First-principles data

r2SCAN run on NiTeO3 (nickel(II) tellurite) in Pnma finished: average volume per atom = 11.6 Å³/atom
r2SCAN run on TbHf3Ni4 in Pmm2 finished: average volume per atom = 16.8 Å³/atom
PBE run on YCo2Si2 in I4/mmm finished: average volume per atom = 14.7 Å³/atom
r2SCAN+rVV10 run on Tl2S (dithallium sulfide) in P31m finished: average volume per atom = 28.9 Å³/atom [experiment: Tl2S (R3): volume = 28.91 Å³/atom (diffraction)]
r2SCAN+rVV10 run on OsOBr in P2/c finished: average volume per atom = 17.9 Å³/atom
r2SCAN+rVV10 run on HfVF8 in Cccm finished: average volume per atom = 13.4 Å³/atom
r2SCAN run on Sc6ReO12 in R-3 finished: average volume per atom = 11.3 Å³/atom
PBE run on Cs5CuSe3 in R3m finished: average volume per atom = 49.2 Å³/atom
r2SCAN run on ThFeNi2Pt2 in Pmma finished: average volume per atom = 16.0 Å³/atom
r2SCAN+rVV10 run on Hf3Ni3Sb4 in Cm finished: average volume per atom = 20.9 Å³/atom
r2SCAN+U+rVV10 run on CoNbI6 in R3 finished: average volume per atom = 35.5 Å³/atom
r2SCAN+rVV10 run on chalcopyrite manganese silicon diphosphide finished: average volume per atom = 19.4 Å³/atom
r2SCAN+rVV10 run on La4BiO4Br in Cmmm finished: average volume per atom = 22.2 Å³/atom
r2SCAN0 run on KAlSi3O8 in Cm finished: average volume per atom = 13.8 Å³/atom
HSE06 run on Li2HgO2 in Fddd finished: average volume per atom = 11.6 Å³/atom
r2SCAN+rVV10 run on 3R-AgRhO2 finished: average volume per atom = 12.6 Å³/atom